Computed values

Calculations on HfZrTi2S8 in P3m1 (-3% uniaxial strain along [11-20]) with rVV10 yield an atomic volume of 21 Å^3/atom.

Calculations on Li4Zn4As3P in Cm with GGA-PBEsol yield an atomic volume of 16 Å^3/atom.

With PET-MAD-S 1.6 (machine-learned potential), we obtain for F2HNa in P63/mmc an atomic volume of 12 Å^3/atom. Experiment gives F2HNa (R-3m) a volume of 11.98 Å³/atom (diffraction).

Calculations on Al2BGaP4 in R3m with PET-OMat-S (machine-learned potential) yield an atomic volume of 19 Å^3/atom.

Calculations on Pb3SnSe4 in R-3m with GFN1-xTB (tight binding) yield an atomic volume of 25 Å^3/atom.

With r2SCAN+rVV10, we obtain for S4WZn in P2/c an atomic volume of 21 Å^3/atom.

Calculations on Bi2GaSbSnZn in Imm2 with HSE yield an atomic volume of 33 Å^3/atom.

With GGA-PBEsol, we obtain for Al3Cu2RhZr3 in P-62m an atomic volume of 16 Å^3/atom.

With GGA-PBEsol, we obtain for GeSiTi in P4/mmm an atomic volume of 15 Å^3/atom.

Calculations on Al3CoGe2Sc3 in P-62m (+1.5% biaxial strain in the (10-10) plane) with SCAN+rVV10 yield an atomic volume of 17 Å^3/atom.

Calculations on Ba2CdGa6Mg in C222 with LDA yield an atomic volume of 22 Å^3/atom.

With r²SCAN, we obtain for BaCu2Se2 in I41/amd an atomic volume of 28 Å^3/atom. Experimentally, BaCu2Se2 (Pnma) has a volume of 21.75 Å³/atom (diffraction).